DFT results

| Formula | Symmetry | Case | observed | Functional | Remark | Calculated band gap [eV] |
|---|---|---|---|---|---|---|
| B20 RuGe | P213, #198 | uniaxial strain ∥ [110]: -1% | unstrained RuGe (B20 cubic, P213): band gap 0.15 eV (ceramic, electrical resistivity) | B3PW91 | doubtful | 0.91 |
| MgAlPSe | R3m | - | - | DFT-PBEsol | - | 2.13 |